TmMnGe (P-62m): calculated and measured properties

### Volume
| source | value | notes |
|---|---|---|
| r2SCAN | 19.08 Å³/atom | calculated |
| experiment | 19.01 Å³/atom | diffraction |